Simulation summary

At the MEAM (force field) level, orthorhombic MnFe$_3$Co [Cmmm, orthorhombic] shows a bulk modulus of 182 GPa. According to HSE, the (11$\bar{2}$0) rhombohedral In$_2$AuCoSb$_2$ surface [R$\bar{3}$m, rhombohedral] (6.7 Å film) has a calculated band-gap energy of 0.00 eV. According to GGA-PBEsol, a film, in (10$\bar{1}$0) orientation, of SrLa$_2$Cu$_6$ (about 13 Å thick ({11-20} on the underlying hexagonal axes)) has a work function Φ of 3.35 eV. According to r²SCAN+SOC, the (110) tetragonal Sc$_2$AgGa surface [P4/mmm, tetragonal] (11.7 Å film) has a surface energy γ of 1.28 J/m^2. According to HSE, Bi$_\text{Ge}$ in rhombohedral GeCr$_2$VSe$_6$ [R3, rhombohedral] (1 in 4) (remark: doubtful: it includes the strain energy of another functional's geometry) has a ΔE$_{sub}$ of 0.03 eV. At the r²SCAN+rVV10 level, the (100) tetragonal Fr$_2$WOCl$_5$ surface [I4mm, tetragonal] (7.1 Å film) shows a work function Φ of 4.44 eV. At the r²SCAN level, Si$_\text{Ga}$ (next to 6 Ga, 3 Rh, 4 Ru and 1 Sc) in rhombohedral ScRu$_2$RhGa$_4$ [R$\bar{3}$m, rhombohedral] (1 in 16) shows a ΔE$_{sub}$ of -0.15 eV. At the HSE03+SOC level, the (11$\bar{2}$0) trigonal TiNbMo surface [P3m1, trigonal] (6.7 Å film) shows a work function Φ of 4.58 eV. According to HSE, In4AlP4Sb [Imm2] has a calculated maximum gap around the Fermi energy of 0.968 eV and a calculated gap between the highest occupied and lowest unoccupied levels of 0.968 eV. According to HSE03+SOC, the (001) triclinic Sc$_2$GeTe$_4$ surface [P$\bar{1}$, triclinic] (19.2 Å film) has an electron affinity (EA) of 4.56 eV. According to r²SCAN, Sn$_\text{Al}$ in G-phase MnAl$_{12}$ (1 in 24) has a ΔE$_{sub}$ of 0.89 eV. At the r²SCAN+SOC level, Ni3Ti-type ZrPd$_3$ shows a volume per atom of 16.0 Å3/atom. Experimentally, it has a volume of 15.74 Å³/atom (diffraction).